PBEsol gives neutral V_Ag (site 1 of 2) in Ag3In (Cmmm) (in-plane strain: +0.5% biaxial, plane: (110), cell size: 32 atoms, μ_In at the In-rich limit) an E_f of 0.63 eV.
PET-MAD-S 1.6 (machine-learned potential) gives the (100) surface of IrRh2Sn (I4/mmm) (5.9 Å film) a γ_surf of 1.85 J m-2.
r2SCAN+D3(BJ)-ATM gives Sn_Bi in β-Bi2Pd (doped at 1 in 18, biaxially strained by -1.2% in the (001) plane) a density of states N(E) averaged over approximately E_F ± 0.4 eV of 0.385 states/eV per atom.
PBE predicts that the (001) face of FeB-type TiSi (Pnma) (t_film = 7.5 Å) has an avg. NN distance r_NN of 2.461 Å, a z_max − z_min of the slab's atomic positions of 6.626 Å and a shortest interatomic distance d_min of 2.370 Å.
optB88-vdW gives Bi substituting for S (site 4 of 4) in Sn4S5TeSe2 (Cm) (1 in 10) a density of states N(E) averaged over approximately E_F ± 0.4 eV of 0.224 states/eV per atom.
PBE predicts that neutral V_Zn in MnZnS2 (Cm) (32-atom supercell, elemental reference states) has an E_f of 2.73 eV.
PBE+D3(BJ) gives HfSeTe (P3m1) a formation enthalpy of -1.07 eV/atom.
PBEsol gives the (001) face of BaLa2ZrO6 (P21/c) (t_film = 9.0 Å) an avg. NN distance r_NN of 2.131 Å, a z_max − z_min of the slab's atomic positions of 7.545 Å and a shortest interatomic distance d_min of 1.977 Å.
LDA predicts that In substituting for Si in SnSiGe2 (R3m) (1 in 7) has a ΔE_sub of 0.11 eV.
PBE gives Nb_Ta (site 1 of 2) in LuScTa2O8 (P2) (1 of 4 replaced) an a-axis length of 4.904 Å, a lattice parameter b of 5.755 Å, a lattice constant c of 5.176 Å, an average bond length at the dopant site (6 nearest neighbors) of 2.023 Å and a change in average atomic volume of -0.013 %.
When the (110) surface of ZnTe (F-43m) is measured, the ionisation energy is 5.75 eV ((110) face). SCAN predicts that the (110) face of ZnTe (t_film = 10.7 Å) has a VBM depth below vacuum of 5.32 eV.
PBE predicts that the (001) face of ZrOSe (P213) (t_film = 11.6 Å) has a VBM depth below vacuum of 4.50 eV.
PET-OMat-S (machine-learned potential) gives HfTiVN3 (Imm2) a formation enthalpy of -1.52 eV/atom.
PBE+D3(BJ) gives a sheet of Zr2TiS3Se3 (R3) (1 layer thick) a formation enthalpy of -1.30 eV/atom.
optB88-vdW predicts that Ca6N2BiSb (Fm-3m) has a formation enthalpy of -1.24 eV/atom.
LDA gives a (101) film of Ni2TlS2 (approximately 7 Å thick, with Te on the outermost S sites) a density of states N(E) averaged over approximately E_F ± 0.2 eV of 1.010 states/eV per atom.
PBE predicts that neutral Al_N in AlN (36-atom simulation cell) has a mean radial displacement of the defect's first coordination shell (positive outward) of 0.383 Å and a maximum displacement of a host atom from its unrelaxed position of 0.745 Å.
When CdO (Fm-3m) is measured, the mean surface energy is 0.5 J/m² (rough surface enthalpy from heat of dissolution of powder, heat of solution calorimetry). PBEsol gives the (110) face of CdO (Fm-3m) (t_film = 20.3 Å) (remark: doubtful: it includes the strain energy of another functional's geometry) a γ_surf of 1.35 J m-2.
PBEsol gives the (110) surface of TeSe (P4/mmm) (11.5 Å film) a work function φ of 4.90 eV.
HSE06 gives the (110) surface of zinc-blende BP (F-43m) (6.4 Å film) an electron affinity (EA) of 4.84 eV.
GW (G0W0 from PBE) predicts that In4AlP4Sb (I-4) has a theoretical energy gap of 1.38 eV.
PBE+D3(BJ) gives a sheet of hexagonal GaTe (P63/mmc) (3 layers) a cleavage energy E_cl of 0.31 J m-2.
PBEsol gives Si_Ga (site 2 of 2) in MgGa2GeN4 (I-4) (1 of 10 replaced) a ΔE_sub of -0.31 eV.
LDA gives a neutral Se-on-S antisite in In3GaSe3S (P3m1) (32-atom cell, from the pure elements) (remark: doubtful: it includes the strain energy of another functional's geometry) an E_f of 0.23 eV.